HSE06@PBE run on monoclinic Rb₄PdPtC₄ in C2/m, #12 finished: theoretical electronic band gap = 2.2 eV
PBE run on rhombohedral Cu₃PO₄F₃ in R3, #146 finished: theoretical electronic band gap = 0.0 eV
PBEsol run on rhombohedral NiAgPt₂ in R3̄m, #166, at the lattice parameters of NiAgCu₂ finished: theoretical electronic band gap = 0.0 eV
PBEsol run on trigonal RhCu₂ in P3̄m1, #164, at the lattice parameters of RhCo₂ finished: theoretical electronic band gap = 0.0 eV
PBEsol run on α-Ga2O3 in R-3c finished: theoretical electronic band gap = 2.7 eV [measured: band gap = 5.1 eV (α, corundum)]
r2SCAN run on LiBiTiSnO6 in R3, +0.75% uniaxial strain along [11-20] finished: theoretical electronic band gap = 2.6 eV
GW (G0W0 from PBE) run on monoclinic hafnium(IV) oxide in P2₁/c, #14 finished: theoretical electronic band gap = 5.7 eV [measured: band gap = 5.9 eV]
PBEsol run on Hg2Zn2Sb2BrCl in P3m1 finished: theoretical electronic band gap = 0.0 eV
GW (G0W0 from PBE) run on TeMoO6 in P4mm finished: theoretical electronic band gap = 1.7 eV
HSE06@PBE run on Zn2HfSnO6 in R3, -0.8% biaxial strain in the (10-10) plane finished: theoretical electronic band gap = 4.3 eV
PBE run on MnAsS in Pnma (remark: not the ground state) finished: theoretical electronic band gap = 0.0 eV
GFN1-xTB (tight binding) run on rhombohedral WSSe in R3m, #160, biaxially strained by +1.5% in the (0001) plane, cell otherwise fixed finished: theoretical electronic band gap = 1.4 eV [measured: WSSe (R3m): optical gap = 1.77 eV (film, 1 layer, 295 K, micro-photoluminescence peak)]
HSE06@PBE run on orthorhombic PbIn₂O₄ in Ama2, #40 finished: theoretical electronic band gap = 3.5 eV
revPBE run on tetragonal Cu₂HfVO₄ in P4/mmm, #123, P = 16 GPa finished: theoretical electronic band gap = 0.0 eV
revPBE+SOC run on fluorite-type PtSn₂ in Fm3̄m, #225 finished: theoretical electronic band gap = 0.0 eV
PBEsol run on Ta3NbO10 in Pm, -1.2% biaxial strain in the (001) plane finished: theoretical electronic band gap = 2.0 eV
PBE+D3(BJ) run on cubic elemental antimony in Pm3̄m, #221, P = 4 GPa finished: theoretical electronic band gap = 0.0 eV [measured: Sb (amorphous) at ambient pressure: band gap = 0.1 eV]
PBEsol run on tetragonal CaIrSi₃ in I4mm, #107 finished: theoretical electronic band gap = 0.0 eV [measured: band gap = 0 eV (a metal, no gap)]
HSE06 run on tetragonal MgCdPb₂O₄ in P4mm, #99 finished: theoretical electronic band gap = 2.1 eV
HSE06@PBE run on orthorhombic H₂SeO₄ in P2₁2₁2₁, #19, +1% axial strain in the [010] direction finished: theoretical electronic band gap = 5.7 eV
LDA run on tetragonal lead(II) titanate in P4mm, #99, uniaxially strained by +2.4% along [110], zero transverse strain finished: theoretical electronic band gap = 1.6 eV
PBEsol0 run on orthorhombic YScInN₃ in Imm2, #44 finished: theoretical electronic band gap = 2.9 eV
PBEsol run on orthorhombic BaHfInGe₂ in Cmmm, #65 finished: theoretical electronic band gap = 0.0 eV
HSE06@PBE run on trigonal carborundum in P3m1, #156 finished: theoretical electronic band gap = 2.7 eV [measured: SiC (α, P63mc): band gap = 3.03 eV (0 K, indirect)]